Computed values

copper iron sulfide in P-4m2, No. 115 | r2SCAN+rVV10 | mean atomic volume 17.7 A^3/atom; vs measured: volume 18.03 Å³/atom (diffraction)
ZnSnSe2 in R3m | r2SCAN, of the electrons alone, at long wavelengths | birefringence Δn 0.173 | refractive index 3.001
Th2NaN3 in Immm, No. 71 | r2SCAN+rVV10 | static relative permittivity 45.3
ZnB2Se4 in I-4, No. 82 | evGW0 | computed band gap E_g 3.60 eV
Ga3LiNa2Te6 in Fdd2, No. 43 | r²SCAN | r2SCAN-calculated ε_inf 6.27
CrVO4-type indium vanadate | r²SCAN | magnetic moment per atom 0.00 μB/atom
C54 titanium disilicide in Fddd, No. 70, wavelength: 633, thickness: 10 | PBEsol, from the optical spectrum | plasma frequency of the conduction electrons 5.14 eV; vs measured: plasma energy 4.2 eV (optical)
GaB2F7 in P1, No. 1 | HSE06 | computed band gap E_g 6.61 eV